1. HfZr (P-6m2), at 1.5 GPa: DFT-PBE a-axis lattice constant 3.201 Å, cell length c 5.103 Å, theoretical density 9.892 g/cm³, average nearest-neighbour interatomic distance 3.150 Å, shortest center-to-vertex distance in the Zr coordination polyhedron 3.150 Å, d_max from Zr to its first coordination shell 3.201 Å
2. La2Ag3Cu3Al4 (Amm2), -0.8% uniaxial strain along [010]: DFT (r2SCAN) a-axis lattice constant 8.673 Å, lattice constant b 5.375 Å, cell length c 9.517 Å, theoretical density 6.738 g/cm³, average nearest-neighbour interatomic distance 2.701 Å, shortest center-to-vertex distance in the Ag coordination polyhedron 2.654 Å
3. BaMnO3 (R3m): DFT (r2SCAN) a-axis lattice constant 5.666 Å, cell length c 20.89 Å, theoretical density 6.182 g/cm³, average nearest-neighbour interatomic distance 2.088 Å, shortest center-to-vertex distance in the Ba coordination polyhedron 2.833 Å, d_max from Ba to its first coordination shell 2.945 Å [experiment: BaMnO3 (β, hexagonal, P63/mmc): density 6.11 g/cm³ (X-ray density)]
4. CuInW2O8 (P2): DFT-PBEsol a-axis lattice constant 4.779 Å, lattice constant b 5.789 Å, cell length c 4.986 Å, theoretical density 8.116 g/cm³, average nearest-neighbour interatomic distance 1.899 Å, angle between the a and c axes of the conventional cell 91.21 °
5. SnGeSi (P-3m1, No. 164), -1.5% uniaxial strain along [11-20]: DFT-PBEsol a-axis lattice constant 4.151 Å, cell length c 10.25 Å, theoretical density 4.813 g/cm³, average nearest-neighbour interatomic distance 2.462 Å, shortest center-to-vertex distance in the Sn coordination polyhedron 2.578 Å, d_max from Sn to its first coordination shell 2.804 Å
6. MgMnGeO5 (C2/c, No. 15): PBE+U a-axis lattice constant 6.368 Å, lattice constant b 8.597 Å, cell length c 7.051 Å, angle between the a and c axes of the conventional cell 114.5 °
7. VOCl (Pmmn, No. 59): r²SCAN+D3(BJ) a-axis lattice constant 3.320 Å, lattice constant b 3.739 Å, cell length c 7.889 Å, theoretical density 3.472 g/cm³, average nearest-neighbour interatomic distance 2.094 Å, shortest center-to-vertex distance in the V coordination polyhedron 1.957 Å [experiment: a = 3.78, b = 3.3, c = 7.91 Å (orthorhombic layered oxyhalide (FeOCl type), on the paper's own axes), density 3.44 g/cm³ (FeOCl type, 298 K, pycnometer)]
8. LaScO3 (P3m1, No. 156): DFT-PBEsol a-axis lattice constant 3.679 Å, cell length c 5.780 Å, theoretical density 5.681 g/cm³, average nearest-neighbour interatomic distance 2.180 Å [experiment: LaScO3 (perovskite, Pnma): density 5.786 g/cm³ (from unit-cell volume)]
9. BaSrTi2O6 (P4/mmm, No. 123): DFT-PBE a-axis lattice constant 5.636 Å, cell length c 3.979 Å, theoretical density 5.473 g/cm³, average nearest-neighbour interatomic distance 2.154 Å, shortest center-to-vertex distance in the O coordination polyhedron 1.990 Å, d_max from O to its first coordination shell 1.993 Å
10. La2I3Br3 (P-6, No. 174): DFT-PBEsol a-axis lattice constant 8.281 Å, cell length c 4.538 Å, theoretical density 5.535 g/cm³, average nearest-neighbour interatomic distance 3.163 Å, shortest center-to-vertex distance in the I coordination polyhedron 3.266 Å, d_max from I to its first coordination shell 4.068 Å
11. La2AuCoSb4 (P-4m2, No. 115), +0.75% biaxial strain in the (001) plane: DFT (LDA) a-axis lattice constant 4.373 Å, cell length c 10.10 Å, theoretical density 8.781 g/cm³, average nearest-neighbour interatomic distance 2.924 Å, shortest center-to-vertex distance in the Sb coordination polyhedron 2.684 Å, d_max from Sb to its first coordination shell 3.347 Å
12. IrPt2NiSi4 (Pm, No. 6), +1.5% biaxial strain in the (100) plane: DFT (LDA) a-axis lattice constant 5.289 Å, lattice constant b 3.537 Å, cell length c 5.973 Å, theoretical density 11.20 g/cm³, average nearest-neighbour interatomic distance 2.370 Å, shortest center-to-vertex distance in the Ni coordination polyhedron 2.353 Å